First-principles data

Compound & Symmetry & System & Theory & Remark & Result & observed \\
\hline
GaAl3N3P & Cm & - & HSE12 & - & computed band gap 0.9 eV & - \\
Al3Au2Cu & P-3m1 & - & TM & - & density of states within about 0.2 eV of the Fermi level 0.256 states/eV per atom & - \\
CaN2Zr & R-3m & - & SOGGA & - & volume 13 Å³/atom & - \\
As4Ca3P2Sr3 & P-62m & - & r²SCAN & - & density 3.699 g/cm³; mean distance to the nearest neighbour 2.776 Å; lattice constant a 8.040 Å; lattice constant c 5.971 Å; mean distance from the Ca site to its 6 nearest neighbours 3.073 Å & - \\
beta-Ga2O3 & C2/m & -1.6% uniaxial strain along [100] & r²SCAN & without LO-TO splitting & top optical phonon 763 cm-1 & unstrained Ga2O3 (monoclinic beta, C2/m): highest zone-centre phonon = 766.9 cm⁻¹ (single crystal, 293 K, polarized micro-Raman) \\
Heusler InMgPd2 & - & - & HSE06 & - & lowest optical phonon at the zone centre (negative if imaginary) 103.8 cm⁻¹ & - \\
N3NbZr2 & Immm & - & r²SCAN & - & energy of formation -1.7 eV/atom & - \\
La3OSn & Pm-3m & (001) biaxial strain, ε_∥ = +1.6%, ε_⊥ = 0 & WC & - & density of states within about 0.2 eV of the Fermi level 1.068 states/eV per atom & - \\
Si4TiW & F222 & - & HSE12s & - & density of states within about 0.2 eV of the Fermi level 0.194 states/eV per atom & - \\
AgIn3La2 & Cm & - & r²SCAN & - & density of states within about 0.2 eV of the Fermi level 0.667 states/eV per atom; Drude plasma energy (mean over directions) 2.431 eV; resistivity times mean free path, ρλ (mean over directions) 29.44 10⁻¹⁶ Ω m² & - \\
LiScTe2 & P-3m1 & - & rSCAN & - & energy of formation -1.4 eV/atom & - \\
TaCoCuAl & Pmm2 & - & r²SCAN & - & density of states within about 0.2 eV of the Fermi level 0.594 states/eV per atom; mean Fermi velocity 3.551 10⁵ m/s; Drude plasma energy (mean over directions) 4.500 eV; resistivity times mean free path, ρλ (mean over directions) 10.81 10⁻¹⁶ Ω m² & - \\